Computed values

## Sr4ScNbSe8 (space group C2/m)
DFT (PBE) results
unit cell dimension a: 16.49 Å
length of lattice vector b: 5.104 Å
lattice parameter c: 10.22 Å
ρ: 4.542 g/cm3
mean nearest-neighbour distance: 2.735 Å
angle between the a and c axes of the conventional cell: 107.8 °

## bismuth tantalate (BiTaO4) (space group I4_1/amd)
DFT (PBEsol) results
unit cell dimension a: 7.453 Å
lattice parameter c: 6.763 Å
ρ: 8.026 g/cm3
mean nearest-neighbour distance: 1.939 Å
shortest O nearest-neighbour distance: 1.855 Å
longest center-to-vertex distance in the O coordination polyhedron: 1.855 Å
experiment: BiTaO4 (phase not stated): density = 9.149 g/cm³ (from XRD lattice parameters)

## Mg5ZnS6 (space group C2/m), +1% strain applied along the [100] axis
DFT (r2SCAN) results
unit cell dimension a: 19.19 Å
length of lattice vector b: 3.652 Å
lattice parameter c: 6.329 Å
ρ: 3.016 g/cm3
mean nearest-neighbour distance: 2.574 Å
shortest S nearest-neighbour distance: 2.562 Å

## KNbO3 (space group P4mm), -0.75% uniaxial strain along [110]
DFT (r2SCAN) results
unit cell dimension a: 3.965 Å
lattice parameter c: 4.120 Å
ρ: 4.615 g/cm3
mean nearest-neighbour distance: 2.089 Å
shortest K nearest-neighbour distance: 2.776 Å
longest center-to-vertex distance in the K coordination polyhedron: 2.944 Å
experiment: unstrained KNbO3 (Amm2): density = 4.59 g/cm³ (298 K); unstrained KNbO3 (tetragonal perovskite, P4mm): a = 3.996, c = 4.063 Å (powder neutron diffraction)

## GaVGe2 (space group R3m)
PBE+D3(BJ) results
unit cell dimension a: 2.810 Å
lattice parameter c: 28.59 Å
ρ: 6.778 g/cm3
mean nearest-neighbour distance: 2.701 Å
shortest Ge nearest-neighbour distance: 2.673 Å
longest center-to-vertex distance in the Ge coordination polyhedron: 3.247 Å

## MnAlO3 (space group P-1), -1.2% biaxial strain in the (001) plane
DFT (PBE) results
unit cell dimension a: 4.755 Å
length of lattice vector b: 4.887 Å
lattice parameter c: 5.209 Å
ρ: 4.542 g/cm3
mean nearest-neighbour distance: 1.864 Å
shortest Mn nearest-neighbour distance: 1.864 Å

## Sn3Si2 (space group Cm), -1% biaxial strain in the (001) plane
DFT (r2SCAN) results
unit cell dimension a: 14.12 Å
length of lattice vector b: 4.283 Å
lattice parameter c: 10.58 Å
ρ: 4.866 g/cm3
mean nearest-neighbour distance: 2.522 Å
shortest Sn nearest-neighbour distance: 2.561 Å

## copper diphosphide (CuP2) (space group P2_1/c), +0.8% strain applied along the [010] axis
DFT (PBEsol) results
unit cell dimension a: 5.723 Å
length of lattice vector b: 4.802 Å
lattice parameter c: 7.409 Å
ρ: 4.440 g/cm3
mean nearest-neighbour distance: 2.211 Å
shortest Cu nearest-neighbour distance: 2.237 Å
experiment: CuP2 (P21/c): a = 5.8, b = 4.806, c = 7.526 Å (X-ray diffraction, on the paper's own axes); unstrained CuP2 (CuP2 type, P21/c): density = 4.2 g/cm³ (298 K)

## KNi2Se2 (space group I4/mmm), -1% isotropic strain within the (001) plane
DFT (PBEsol) results
unit cell dimension a: 3.834 Å
lattice parameter c: 12.99 Å
ρ: 5.468 g/cm3
mean nearest-neighbour distance: 2.536 Å
shortest Ni nearest-neighbour distance: 2.342 Å
longest center-to-vertex distance in the Ni coordination polyhedron: 2.342 Å
experiment: unstrained KNi2Se2 (ThCr2Si2-type tetragonal, I4/mmm): a = 3.893, c = 13.316 Å (15 K, neutron powder diffraction)

## MnFeCo3Ni3 (space group P-4m2), at 6 gigapascals
DFT (PBEsol) results
unit cell dimension a: 3.479 Å
lattice parameter c: 6.808 Å
ρ: 9.345 g/cm3
mean nearest-neighbour distance: 2.424 Å
shortest Fe nearest-neighbour distance: 2.414 Å
longest center-to-vertex distance in the Fe coordination polyhedron: 2.460 Å

## ZrTaTi2Si4 (space group Pmm2), at 12 gigapascals
DFT (PBEsol) results
unit cell dimension a: 3.565 Å
length of lattice vector b: 7.462 Å
lattice parameter c: 4.292 Å
ρ: 6.984 g/cm3
mean nearest-neighbour distance: 2.549 Å
shortest Ta nearest-neighbour distance: 2.638 Å

## Cs2Cu2TiSe4 (space group P42/mcm)
DFT (PBEsol) results
unit cell dimension a: 5.784 Å
lattice parameter c: 14.21 Å
ρ: 5.285 g/cm3
mean nearest-neighbour distance: 2.685 Å
shortest Cs nearest-neighbour distance: 3.638 Å
longest center-to-vertex distance in the Cs coordination polyhedron: 4.214 Å
experiment: a = 5.852 Å (153 K, X-ray diffraction)

## B5NP2As2 (space group R3m)
DFT (PBE) results
unit cell dimension a: 3.203 Å
lattice parameter c: 38.94 Å
ρ: 4.029 g/cm3
mean nearest-neighbour distance: 1.882 Å

## Gd3FeCo (space group C2/m)
PBE+U results
unit cell dimension a: 13.42 Å
length of lattice vector b: 3.944 Å
lattice parameter c: 9.790 Å
angle between the a and c axes of the conventional cell: 113.2 °

## ordered LiTa0.5Nb0.5O3 (space group I4mm)
DFT (PBEsol) results
unit cell dimension a: 5.521 Å
lattice parameter c: 8.071 Å
ρ: 5.181 g/cm3
mean nearest-neighbour distance: 1.930 Å
shortest Li nearest-neighbour distance: 2.090 Å
longest center-to-vertex distance in the Li coordination polyhedron: 2.090 Å

## RuIr2NbO8 (space group Cmm2), +0.5% isotropic strain within the (001) plane
DFT (PBEsol) results
unit cell dimension a: 6.475 Å
length of lattice vector b: 6.595 Å
lattice parameter c: 6.135 Å
ρ: 8.955 g/cm3
mean nearest-neighbour distance: 1.972 Å
shortest Ir nearest-neighbour distance: 1.972 Å